| crystal | space group | system | measured | functional | remark | result |
|---|---|---|---|---|---|---|
| orthorhombic BaCu<sub>2</sub>SnSe<sub>4</sub> (barium copper tin selenide) | #40 | (011) facet | - | r²SCAN | may be polar | surface energy 0.41 J/m2 |
| chalcopyrite AgGaS2 | I-42d | carriers: electrons | - | HSE06 | - | electron mass in HSE06, in the lightest direction 0.20 mₑ; electron mass in HSE06, in the heaviest direction 0.21 mₑ; assured density-of-states mass of the electrons in HSE06 0.20 mₑ; complexity factor of the electrons in HSE06 1; assured complexity factor of the electrons in HSE06 1; least vertical distance from the electrons' band to the next, near its edge, in HSE06 1.38 eV |
| rhombohedral MgZrO<sub>3</sub> (magnesium zirconium trioxide) | #148 | temperature: 300 | - | r²SCAN | - | lattice thermal conductivity in its best direction at 300 K by the Boltzmann equation in r2SCAN 9.25 W/(m K); mean lattice thermal conductivity with one isotope of each element at 300 K by the Boltzmann equation in r2SCAN 9.08 W/(m K); share of the heat-carrying phonons' scattering that is by four-phonon collisions at 300 K by the Boltzmann equation in r2SCAN 4.0 %; free path beyond which half of the heat is carried at 300 K by the Boltzmann equation in r2SCAN 61.0 nm; lattice thermal conductivity along a at 300 K by the Boltzmann equation in r2SCAN 8.79 W/(m K); lattice thermal conductivity along b at 300 K by the Boltzmann equation in r2SCAN 8.79 W/(m K) |
| orthorhombic CrVO4 | Cmcm | - | volume 11.38 Å³/atom (diffraction) | a learned potential, at 300 K with vibrations, on a structure that the potential relaxed and DFT didn't | - | volume at 300 K with vibrations by a learned potential 11.49 Å³ per atom |
| hexagonal Tb<sub>2</sub>RhAl<sub>3</sub> | #194 | - | - | r²SCAN | - | plasma energy in r2SCAN 3.03 eV; resistivity at 300 K of a square wire 8 nm wide in r2SCAN 49.2 μΩ cm; phonon-limited resistivity at 77 K by Ziman's formula 9.39 μΩ cm; Drude lifetime of the electrons at 300 K in r2SCAN 9.3 fs; rise of the phonon-limited resistivity with temperature at 300 K in r2SCAN 0.365 % per K; ratio of the highest to the lowest resistivity by direction in r2SCAN 1.91 |
| CeMn₂Si₂ | I4/mmm | - | - | r²SCAN | - | density 5.71 g/cm³; energy above competing phases -67 meV/atom; cohesive energy 4.56 eV/atom; states at Fermi level 0.81 per eV per atom |
| AgCuAl2S4 | I-42m | - | - | HSE06 | - | computed band gap 2.60 eV |
| monoclinic SrSnGeO<sub>5</sub> | #15 | - | - | HSE06 | - | computed band gap 4.31 eV |
| Ruddlesden-Popper dibarium stannate | #139 | gap: HSE06, wavelength: 470, thickness: 500 | - | r2SCAN with independent particles and HSE06's gap, where absorption reaches 1 per μm | by direct transitions alone, 0.40 eV above the indirect gap | photon energy at which absorption reaches 1 per μm 5.00 eV |
| orthorhombic GaCl<sub>2</sub> (digallium tetrachloride) | #52 | - | - | HSE06+D3 | - | net magnetic moment 0.00 μB/atom |
| monoclinic Mg<sub>2</sub>ZrO<sub>4</sub> | #12 | - | - | r²SCAN | - | lattice thermal conductivity in its best direction at 300 K by the Boltzmann equation in r2SCAN 16.76 W/(m K) |
| cubic CsPaO<sub>3</sub>(310) surface | #221 | - | - | r²SCAN | - | surface energy 0.80 J/m2 |
| hexagonal NbBe<sub>2</sub>(0001) surface | #194 | - | - | r2SCAN+rVV10 | - | surface energy 2.81 J/m2 |
| monoclinic BaSn<sub>2</sub>O<sub>3</sub> | #15 | - | - | r2SCAN+rVV10 | - | volume 20.4 Å³/atom |
| orthorhombic FeCo<sub>2</sub>B | #62 | - | - | r²SCAN | - | volume 9.5 Å³/atom |
| beta-gallium monosulfide | #194 | - | band gap 2.59 eV (beta polytype, hexagonal, 77 K) | HSE06 | - | computed band gap 2.29 eV |
| cubic Li<sub>3</sub>Ag | #225 | - | - | r2SCAN+rVV10 | - | net magnetic moment 0.00 μB/atom |
| orthorhombic GdScO<sub>3</sub> (gadolinium scandium oxide) | #62 | - | density 6.638 g/cm³ (perovskite, from unit-cell volume) | r2SCAN+rVV10 | - | density 6.70 g/cm³; energy above competing phases -20 meV/atom; cohesive energy 7.28 eV/atom |
| trigonal Ba<sub>4</sub>Ta<sub>2</sub>O<sub>9</sub> | #165 | - | - | r²SCAN | - | static dielectric constant 20.3 |
| trigonal TiVGeC(01-11) surface | #164 | - | - | r²SCAN | - | surface energy 2.09 J/m2 |
| tetragonal Bi<sub>2</sub>NiO<sub>6</sub> | #136 | - | - | Boltzmann equation in r2SCAN+U | - | share of the lattice thermal conductivity that is tunnelling between modes at 300 K by the Boltzmann equation in r2SCAN+U 2.53 %; mean width of the phonons, as a share of their frequency, at 300 K by the Boltzmann equation in r2SCAN+U 1.33 % |
| Cu2In2SiS6 | Cc | - | - | r2SCAN+rVV10 | - | bulk modulus 51 GPa |
| monoclinic AgMgInSe<sub>3</sub> | #8 | - | - | r²SCAN | - | lattice thermal conductivity in its best direction at 300 K by the Boltzmann equation in r2SCAN 1.79 W/(m K); rise in the lattice thermal conductivity in r2SCAN at 300 K with one isotope of each element 1.11 % |
| MgHg2ZnTe4 | I-4 | - | - | r2SCAN+rVV10 | - | net magnetic moment 0.00 μB/atom |
| rhombohedral Y<sub>6</sub>TeO<sub>12</sub> | #148 | - | - | G0W0@r2SCAN (with r2SCAN's spin-orbit coupling added) | - | computed least direct gap by G0W0 with spin-orbit coupling 5.64 eV; computed excess of the least direct gap over the band gap by G0W0 with spin-orbit coupling 0.14 eV |
| monoclinic K<sub>5</sub>Hg<sub>2</sub>Te<sub>5</sub>(11-1) surface | #12 | - | - | r2SCAN+rVV10 | perhaps lowered by a distortion | surface energy 0.23 J/m2 |
| CaZn2As2 | P-3m1 | - | - | r2SCAN with spin-orbit coupling | - | band gap by r2SCAN with spin-orbit coupling 0.81 eV |
| RuAsTe | P21/c | - | density 8.58 g/cm³ (arsenopyrite type, 298 K, X-ray density) | r²SCAN | - | density 8.43 g/cm³; energy above competing phases -50 meV/atom; cohesive energy 4.29 eV/atom |
| chalcopyrite CaGeN<sub>2</sub> | - | - | - | r2SCANh | - | net magnetic moment 0.00 μB/atom |
| MnTiO3 | R3c | - | - | Boltzmann equation in r2SCAN+U | - | share of the lattice thermal conductivity that is tunnelling between modes at 300 K by the Boltzmann equation in r2SCAN+U 7.00 %; mean width of the phonons, as a share of their frequency, at 300 K by the Boltzmann equation in r2SCAN+U 2.30 % |
| monoclinic Co<sub>2</sub>GeAs | #14 | - | - | PBEsol | - | volume 12.7 Å³/atom |
| orthorhombic ScAlN<sub>2</sub> | #26 | - | - | r²SCAN | - | density 3.42 g/cm³; energy above competing phases 197 meV/atom; cohesive energy 6.01 eV/atom |